r2SCAN run on Li4Cu4O5 in I4mm finished: formation energy = -1.22 eV/atom
r2SCAN run on Au2O3 in Fdd2 finished: electronic permittivity by r2SCAN = 8.05
r2SCAN+D4 run on I6BrCl in P-1 finished: formation energy = -0.05 eV/atom
PBE run on Pu2MgRu in P4/mmm finished: formation energy = -0.03 eV/atom
r2SCAN run on FeONBr3 in Cc finished: volume = 25.0 Å³/atom
PBE run on Be2B3 in I-4 finished: net magnetic moment = 0.00 μB/atom
r2SCAN run on Hf3TaFe7Be in P3m1 finished: volume = 13.8 Å³/atom
r2SCAN run on TmMg3 in P63/mmc finished: volume = 24.3 Å³/atom
r2SCAN+rVV10 run on Cs3As7 in P21 finished: volume = 37.0 Å³/atom; vs experiment: Cs3As7 (Pbca): volume 36.98 Å³/atom (diffraction)
DD-r2SCANH with spin-orbit coupling run on PaO2Cl in P-3m1 finished: excess of the least direct gap over the band gap by DD-r2SCANH = 0.33 eV
PBEsol+U+V run on MnSiF6 in P-31c, element: Mn finished: mean U by linear response = 6.24 eV, mean V to the ligands by linear response = 1.33 eV, d share of the valence-band top by PBEsol+U+V = 45 %
HSEsol run on K5Na3S4 in I-42m finished: calculated band gap = 3.32 eV
r2SCAN+U run on LaCoO3 in Pnma, no spin finished: volume = 11.1 Å³/atom; vs experiment: LaCoO3 (Pm-3m): volume 11.15 Å³/atom (diffraction)
the learned potential PET-OMATPES, at its own relaxed structure and not DFT's run on ThFe5As3 in P21/m finished: volume in a learned potential, at its own relaxed structure = 15.41 Å³ per atom, formation energy in a learned potential, at its own relaxed structures = -0.331 eV per atom, energy above rivals in a learned potential, at its own relaxed structures = 112 meV per atom
PBEsol+DMFT at 600 K with a fixed double counting run on pyrite-type NiSe2 in Pa-3, double counting: fixed, kelvin: 600 finished: magnetic ions' share of the states at the poorer edge of the gap by DMFT, taken as 0 if there is no gap or a wide band sets it = 0.0 %
r2SCAN run on LiMnCrCl6 in R3 finished: largest atomic moment = 4.42 μB, magnetisation = 0.12 T, lead of parallel spins over the best other order = -14.9 meV per magnetic atom
r2SCAN run on K3(CO3)F in R-3c finished: volume = 16.0 Å³/atom; vs experiment: volume 16.27 Å³/atom (diffraction)
r2SCANh run on YIn(AsO4)2 in I-4m2 finished: volume = 12.5 Å³/atom
r2SCAN run on Sr2PtGeO6 in Fm-3m finished: net magnetic moment = 0.00 μB/atom
r2SCAN+rVV10 run on half-Heusler TaCoSn in F-43m finished: density = 11.59 g/cm³, energy above competing phases = -129 meV/atom, cohesive energy = 5.87 eV/atom
r2SCAN+U+rVV10 run on MnTeO3 in Pnma finished: density = 5.93 g/cm³
r2SCAN run on UAs in Pm-3m finished: density = 11.71 g/cm³, energy above competing phases = 259 meV/atom, cohesive energy = 5.11 eV/atom, states at Fermi level = 0.22 per eV per atom; vs experiment: UAs (Fm-3m): cohesive energy 1046 kJ/mol, or 5.421 eV per atom (heats of formation); UAs (NaCl type, Fm-3m): density 10.81 g/cm³
r2SCAN run on Co9H in I4/mmm finished: largest atomic moment = 1.99 μB, magnetisation = 1.91 T, size of the spin polarisation at Fermi level = 64 %, lead of parallel spins over the best other order = 282 meV per magnetic atom
PBE0 run on SrHfO3 in P4mm finished: calculated least direct gap = 6.41 eV, density = 7.45 g/cm³, energy above competing phases = 40 meV/atom; vs experiment: SrHfO3 (Pnma): band gap 6.1 eV (film, spectroscopic ellipsometry); SrHfO3 (perovskite): density 7.74 g/cm³ (from unit-cell volume)
r2SCAN run on Ta2Si in I4/mcm, (1 1 0)-oriented surface finished: surface energy = 3.06 J/m2
r2SCAN+U+rVV10 run on Cs2NbVBr6 in Pmma finished: formation energy = -1.51 eV/atom
r2SCAN run on KCuHfS3 in Cmcm finished: formation energy = -1.48 eV/atom
r2SCAN run on MgIr in Pm-3m finished: shear modulus = 69 GPa, Young's modulus = 180 GPa
r2SCAN+U run on Na8V15O27 in Cm (remark: the magnetic order is undecided) finished: net magnetic moment = 0.10 μB/atom
r2SCAN+rVV10 run on BaHfCl6 in R-3 finished: shear modulus = 7 GPa, Young's modulus = 19 GPa
r2SCAN run on LiCo2S2 in P4mm finished: net magnetic moment = 0.00 μB/atom
r2SCAN run on Zr2BS MAX phase, spin-unpolarized finished: volume = 16.5 Å³/atom